compound & space group & case & expt. & theory & calculated energy gap [eV] \\
\hline
Nb4W & #2 & - & - & hybrid DFT (HSE06) & 0.00 \\
InAl3As4 & #121 & with the lattice vectors of InAl3P4 & - & DFT (PBEsol) & 1.24 \\
La3O4Cl & #123 & - & - & DD-PBE0+SOC & 4.66 \\
PdNi3Ge2 & #99 & - & - & HISS & 0.00 \\
Sc2MoGa5 & #107 & - & - & PBEsol+DMFT & 0.00 \\
cubic spinel cadmium indate & - & uniaxial strain ∥ [001]: +1% & - & hybrid DFT (HSE06) & 2.52 \\
La2Zn3Al & #8 & with the lattice vectors of Y2Zn3Al & - & hybrid DFT (HSE06) & 0.00 \\
Mg2Zn2S3Te & #160 & +1.5% equibiaxial strain in (0001) & - & DFT (r2SCAN) & 0.88 \\
GeSe2 & I-42d & -3% biaxial strain in the (110) plane & unstrained GeSe2 (amorphous): optical gap 2.2 eV (optical absorption) & MN15 & 4.08 \\
BaRuPb2O6 & R-3 & on the lattice of CaRuPb2O6 & - & hybrid DFT (HSE06) & 0.00 \\
Ca2ZnO3 & #36 & - & - & PBE0 & 4.83 \\
BeCd2ZnS4 & #160 & uniaxial strain ∥ [11-20]: -1.2% & - & DD-RSH-CAM & 3.06 \\
titanium trisulfide (TiS3) & #63 & - & TiS3 (P21/m): band gap 0.9 eV (77 K, photocurrent spectroscopy) & HSEsol+SOC & 0.99 \\
BeTe & F-43m & - & band gap 2.8 eV (zinc blende, 300 K, indirect, optical reflection) & TM & 1.93 \\
LuNbS4 & C2/c & - & - & B3LYP+SOC & 1.45 \\
CsBeP & #129 & - & - & hybrid DFT (HSE06) & 1.06 \\